DFT results

tetragonal rubidium yttrium chromium oxide RbYCr$_{2}$O$_{6}$ [P4/mmm], -3.6% [100] uniaxial strain; DFT-PBE; computed band-gap energy 0.00 eV
BaSrHf2O6 [Pmm2], +3% biaxial strain in the (100) plane, other dimensions held; DFT-r2SCAN (remark: doubtful); hole conductivity effective mass (directional harmonic mean) 1.655 m_e
orthorhombic cadmium chromium germanide Cd$_{2}$CrGe$_{2}$ [Imm2]; DFT-r2SCAN; average DOS within approximately ±0.2 eV of the Fermi level 0.294 states/eV per atom; degree of spin polarisation around E$_{F}$ 30.20 %; maximum atom-resolved spin moment 3.908 μ_B
rhombohedral magnesium zinc oxide MgZnO$_{2}$ [R3m], +1.6% biaxial strain parallel to (0001); rigid-ion Morse (force field); energy relative to the unstrained structure 4.379 meV per atom; average in-plane stress (tensile positive) 3.623 GPa
trigonal Se [P3$_{2}$21], -2% biaxial strain parallel to (0001); DFT (LDA); energy relative to the unstrained structure 3.591 meV per atom; average in-plane stress (tensile positive) -1.056 GPa
monoclinic tantalum ruthenium oxide TaRuO$_{4}$ [P2$_{1}$/c]; vdW-DF-cx; maximum atom-resolved spin moment 0.627 μ_B
hexagonal intermetallic Ru$_{2}$Co$_{3}$Cu$_{5}$ [P$\bar{6}$m2]; PET-OMat-S (machine-learned potential); elastic stiffness c44 62.52 GPa; Poisson's ratio (Voigt–Reuss–Hill average) 0.296; isotropic aggregate V$_{P}$ 5.272 km/s; v$_{t}$ (polycrystal) 2.837 km/s; θ$_{D}$^el 411.7 K
rhombohedral silver copper chloride AgCuCl$_{2}$ [R3m], P = 6 GPa; GFN1-xTB (tight binding); lowest zone-centre optic mode frequency (negative when imaginary) 19.99 1/cm
monoclinic potassium lead tin oxide K$_{2}$PbSnO$_{3}$ [C2], +2% biaxial strain parallel to (001); HSE06@PBE (remark: doubtful: the step to a band edge, which was taken from another method's bands, may not hold here); computed band-gap energy 1.94 eV
HfSSe, freestanding sheet, under an in-plane biaxial strain of +0.75%; DFT-PBE; hole conductivity effective mass (directional harmonic mean) 0.214 m_e; energy relative to the unstrained structure 0.804 meV per atom; mean in-plane 2D stress (positive = tensile) 0.653 N/m
LiNbO3-type MgSiO$_{3}$, -3% [0001] uniaxial strain; MACE-MPA-0 (machine-learned potential); V/N 8.5 A^3/atom [measured: unstrained MgSiO3 (Pbca): volume = 10.42 Å³/atom (diffraction)]
Pb2GeSi5 [Cmm2]; SCAN (remark: doubtful); average DOS within approximately ±0.2 eV of the Fermi level 0.045 states/eV per atom
hexagonal Al$_{2}$SeS [P$\bar{6}$m2], biaxially strained by +4.5% in the (0001) plane, cell otherwise fixed; DFT (LDA); hole conductivity effective mass (directional harmonic mean) 0.513 m_e
HfPtS4 [P2/m], -1.5% uniaxial strain along [001]; MACE-MPA-0+D3(BJ) (machine-learned potential); V/N 19.8 A^3/atom
rhombohedral bismuth ruthenium iron oxide Bi$_{2}$RuFeO$_{6}$ [R3], +1% biaxial strain parallel to (0001); DFT-PBEsol (remark: doubtful: the average over energy may be far from the value at the Fermi level itself, and can even change the other way); average DOS within approximately ±0.2 eV of the Fermi level 0.667 states/eV per atom
orthorhombic silver magnesium gallium selenide AgMg$_{2}$GaSe$_{4}$ [Pmn2$_{1}$], +2.4% biaxial strain parallel to (010); HSE06@PBE; computed E$_{g}$^dir 2.286 eV